[r2SCAN+rVV10] Sn3Zn2O5 (tin zinc oxide) (space group R-3m): average volume per atom = 13.1 Å³ per atom
[SevenNet-0+D3(BJ) (machine-learned potential)] Hf2ZrTiS8 (hafnium zirconium titanium sulfide) (space group P2/m), -3% biaxial strain in the (001) plane: average volume per atom = 20.0 Å³ per atom
[DFT (r2SCAN)] ordered Ni2Si0.25Ge0.75 (space group P-6m2), at 8 GPa: average volume per atom = 10.9 Å³ per atom
[DFT (r2SCAN)] MgB2Si2 (space group Pnnm): average volume per atom = 13.7 Å³ per atom
[r2SCAN+D3(BJ)] trigonal Se (space group P3221), at 1.5 GPa: average volume per atom = 24.8 Å³ per atom [measured: Se (P3221) at ambient pressure: volume 27.10 Å³/atom (diffraction)]
[DFT (PBEsol)] Ta2AgCu3 (space group P3m1): average volume per atom = 14.7 Å³ per atom
[DFT (PBEsol)] SbGaP2 (space group P-4m2): average volume per atom = 24.8 Å³ per atom
[DFT (PBEsol)] AgHgS (silver mercury sulfide) (space group Cmcm): average volume per atom = 24.9 Å³ per atom
[DFT (PBEsol)] Lu3InN4 (lutetium indium nitride) (space group I4/mmm): average volume per atom = 13.0 Å³ per atom
[WC] marcasite-type RuAs2: average volume per atom = 17.0 Å³ per atom [measured: volume 16.61 Å³/atom (diffraction)]
[DFT (LDA)] HfNbCN (space group R3m), -1.5% uniaxial strain along [1-100]: average volume per atom = 11.0 Å³ per atom
[DFT (r2SCAN)] Pt4Pd3NiSi8 (platinum palladium nickel silicide) (space group Pm), +3% biaxial strain in the (001) plane: average volume per atom = 15.1 Å³ per atom
[DFT (PBEsol)] ordered Sn0.625Ge0.375 (space group P-43m), -2.4% biaxial strain in the (001) plane: average volume per atom = 29.3 Å³ per atom
[Stillinger-Weber (force field)] ordered CdS0.5Se0.5 (space group R3m), -2% biaxial strain in the (0001) plane: average volume per atom = 25.5 Å³ per atom
[r2SCAN+D4] AlBiO3 (space group R-3): average volume per atom = 14.2 Å³ per atom
[DFT (PBE)] intermetallic Ni7Al2Ga2 (space group P-6m2): average volume per atom = 12.5 Å³ per atom
[DFT (PBE)] intermetallic MnCo7 (space group P4/mmm): average volume per atom = 11.3 Å³ per atom
[SevenNet-0 (machine-learned potential)] cubic PbZrO3 (space group Pm-3m): average volume per atom = 14.9 Å³ per atom [measured: PbZrO3 (Pbam): volume 14.27 Å³/atom (100 K, diffraction)]
[DFT (PBE)] cubic BaZrO3 (space group Pm-3m), +1.5% uniaxial strain along [001]: average volume per atom = 15.2 Å³ per atom [measured: unstrained BaZrO3 (Pm-3m): volume 14.73 Å³/atom (diffraction)]
[DFT (PBE)] Ca2SnTiO6 (space group P4/mmm): average volume per atom = 12.7 Å³ per atom
[MACE-MPA-0 (machine-learned potential)] YLuH6O6 (space group P-6): average volume per atom = 8.6 Å³ per atom
[PET-MAD-S 1.6 (machine-learned potential)] intermetallic CaZrRh2In10 (space group Pmmm): average volume per atom = 22.3 Å³ per atom
[MACE-MPA-0+D3(BJ) (machine-learned potential)] ordered Mg0.5Zn0.5Se (space group P63mc), at 8 GPa: average volume per atom = 21.9 Å³ per atom
[DFT (PBE)] Nb2AsP (space group Cm): average volume per atom = 16.8 Å³ per atom
[DFT (PBE)] cubic SrCl2: average volume per atom = 29.1 Å³ per atom [measured: volume 28.30 Å³/atom (diffraction)]
[DFT (r2SCAN)] HfTi4N5 (space group I4/m), -4.5% biaxial strain in the (100) plane: average volume per atom = 9.4 Å³ per atom
[optB88-vdW] W2SSe3 (space group P3m1): average volume per atom = 20.6 Å³ per atom
[PET-OMat-S (machine-learned potential)] BaSrW2O6 (barium strontium tungsten oxide) (space group Fm-3m): average volume per atom = 14.2 Å³ per atom
[GFN1-xTB (tight binding)] intermetallic TaW6 (space group I4/mmm), -1.5% biaxial strain in the (001) plane: average volume per atom = 16.5 Å³ per atom
[DFT (r2SCAN)] intermetallic InBi (space group P63mc): average volume per atom = 38.6 Å³ per atom [measured: InBi (P4/nmm): volume 29.88 Å³/atom (diffraction)]
[MACE-MPA-0 (machine-learned potential)] TaNb3C4 (space group Pmm2): average volume per atom = 13.1 Å³ per atom
[DFT (PBEsol)] ZrNb2Si3O12 (space group P1): average volume per atom = 15.8 Å³ per atom